{"formula": "D019 Fe3Sn", "sg": "P63/mmc", "xc": "r2SCAN", "maximum local magnetic moment [Bohr magnetons]": 2.78, "saturation magnetic polarisation Js [T]": 1.64, "magnitude of the spin polarization at the Fermi level [%]": 31, "magnetic energy difference ΔE = E_other − EFM (lowest-energy other order) [meV per magnetic atom]": 49, "experiment": "ordered moment = 2.2 μB (for Fe, saturation magnetisation), saturation magnetisation = 1.48 T (300 K)"}
{"formula": "LiAl₂NbO₆", "sg": "R3", "case": "(11-26) slab", "xc": "r2SCAN", "surface energy [J/m2]": 1.42}